Simulation summary

monoclinic MgZn3S4 (space group Cm, no. 8), (010) surface, 7.7 Å thick by PBEsol -> E_vac − E_CBM 3.45 eV
monoclinic AgGaP2Se6 (space group C2, no. 5) by mTASK -> me* 0.38 mₑ
orthorhombic Pt4NiCu11 (space group Fmmm, no. 69), neutral Cu monovacancy (site 3 of 5), 32-atom supercell by HSE06 -> average DOS within approximately ±0.4 eV of the Fermi level 0.349 states/eV per atom
tetragonal Au2In3Sn (space group P-4m2, no. 115), neutral In-on-Au antisite, 24-atom supercell by r2SCAN -> average DOS within approximately ±0.4 eV of the Fermi level 0.330 states/eV per atom
rhombohedral FrICl2 (space group R-3m, no. 166) by PBEsol -> volume per atom 35.5 Å³/atom
Fe6Al2B (space group P-62m), neutral N interstitial, 27-atom cell, from the pure elements by r2SCAN -> energy of formation 0.33 eV
orthorhombic La2CdZnSbPO2 (space group I2_12_12_1, no. 24) by PBEsol -> theoretical density 6.641 g/cm3, ⟨dNN⟩ 2.512 Å, lattice parameter a 5.889 Å, length of lattice vector b 5.913 Å, c 18.39 Å, average nearest-neighbor distance around Sb (CN = 4) 2.783 Å
tetragonal Pd4Ni5 (space group I4/mmm, no. 139) by MEAM (force field) -> elastic stiffness constant C44 94.36 GPa, VRH Poisson's ratio 0.339, longitudinal sound velocity vl (polycrystalline) 5.186 km s⁻¹, transverse acoustic velocity vT in polycrystalline form 2.560 km s⁻¹, ΘD (elastic) 365.4 K
TaSn3S6Se2, neutral S monovacancy (site 3 of 6) in a sheet, 36-atom supercell by r2SCAN -> average DOS within approximately ±0.4 eV of the Fermi level 0.204 states/eV per atom
tetragonal Rb5CuO2Te (space group P4/mmm, no. 123) by RS-DDH -> 50th-percentile optical transition energy 8.132 eV
hexagonal IrCo (space group P-6m2, no. 187), (11-20) surface, 6.6 Å thick by HSE06 (remark: doubtful) -> electron work function 4.53 eV
hexagonal Y3PtAl3Ge2 (space group P-62m, no. 189), (10-10) surface, 6.0 Å thick by r2SCAN -> surface energy γ 1.17 J m⁻²
orthorhombic FeCoPI (space group Pmm2, no. 25) by r2SCAN+rVV10 -> volume per atom 18.6 Å³/atom
tetragonal Rh4Ni2In2BC (space group I4/mmm, no. 139) by PBEsol -> volume per atom 12.8 Å³/atom
tetragonal MgV2O4 (space group I4_1/amd, no. 141), Fe at the vanadium position, on 1 of 8 sublattice sites by r2SCAN (remark: doubtful) -> spin polarisation near the Fermi level -20.96 %
hexagonal Zr6MnSn2 (space group P-62m, no. 189), neutral Zr-on-Sn antisite, 27-atom simulation cell, with respect to the elemental phases by LDA (remark: doubtful: it includes the strain energy of another functional's geometry) -> energy of formation 1.82 eV
AgCl (space group R3m) by PET-OMAD-S (machine-learned potential) -> volume per atom 25.5 Å³/atom; vs lab value: AgCl (Fm-3m): volume = 21.33 Å³/atom (diffraction)
monoclinic Sn4S3Se4Te (space group Pm, no. 6), neutral S monovacancy (site 3 of 3), 24-atom simulation cell, with respect to the elemental phases by rVV10 -> energy of formation 1.36 eV
tetragonal MgPd5Te (space group P4/mmm, no. 123), Se at the Te position, on 1 of 4 sublattice sites by PBEsol -> ΔE_sub 0.32 eV
MgTiF6 (space group Fm-3m), Au substituting for Mg, 1 in 8 by r2SCAN0 (remark: doubtful) -> calculated widest gap in the density of states around EF 4.306 eV
rhombohedral InAl6P4As3 (space group R3m, no. 160), neutral As-on-Al antisite (site 3 of 6), 42-atom supercell by r2SCAN+rVV10 -> calculated widest gap in the density of states around EF 0.552 eV, calculated HOMO-LUMO gap 0.552 eV
hexagonal La6In2Al (space group P-62m, no. 189) by LDA -> average DOS within approximately ±0.2 eV of the Fermi level 1.344 states/eV per atom
tetragonal Hf2AlGe4 (space group P-4m2, no. 115), Nb at the Hf position, on 1 of 8 sublattice sites by SG4 (remark: doubtful: it includes the strain energy of another functional's geometry) -> ΔE_sub 0.48 eV
CaFeB (space group P4/nmm) by revTPSS -> average DOS within approximately ±0.4 eV of the Fermi level 0.672 states/eV per atom, spin polarisation near the Fermi level -37.28 %, largest atomic spin magnetic moment 0.933 μB
tetragonal Rh2Pt (space group I4/mmm, no. 139) by r2SCAN+SOC (remark: doubtful: it includes the strain energy of another functional's geometry) -> E_form -0.02 eV per atom
rhombohedral SrGa2B2O7 (space group R32, no. 155), Ge at the Ga position, 25% Ge-doped by TASK (remark: doubtful) -> total magnetization of the cell 1 μB
Lu2Si2O7 (space group C2/m), La substituting for Lu, 1 in 6 by MACE-MPA-0 (machine-learned potential) -> ΔE_sub 0.48 eV
monoclinic K2Li2RhO4 (space group C2/m, no. 12), Na at the Li position, 25% Na-doped by r2SCAN -> lattice parameter a 12.14 Å, length of lattice vector b 3.285 Å, c 6.065 Å, doped-site bond distance d_avg, averaged over the 4 nearest neighbours 2.146 Å, atomic volume change ΔΩ/Ω0 6.850 %
BaCaSn, (001) film, about 10 Å thick, with Mg for the outermost Ba by r2SCAN -> E_vac − E_CBM 2.93 eV
KTaO3 (space group Pm-3m), neutral O interstitial, 40-atom cell by GW (G₀W₀@HSE06) -> calculated widest gap in the density of states around EF 3.035 eV, calculated HOMO-LUMO gap 3.035 eV; vs lab value: undoped KTaO3 (Pm-3m): band gap = 3.55 eV (295 K, spectroscopic ellipsometry)
rhombohedral Zn4S3Te (space group R3m, no. 160), neutral Zn monovacancy (site 1 of 4), 32-atom supercell by r2SCAN (remark: doubtful) -> total magnetization of the cell 0.222 μB, largest atomic spin magnetic moment 0.049 μB
C11b Cr2Al (space group I4/mmm, no. 139) by HSE06 -> average DOS within approximately ±0.4 eV of the Fermi level 0.468 states/eV per atom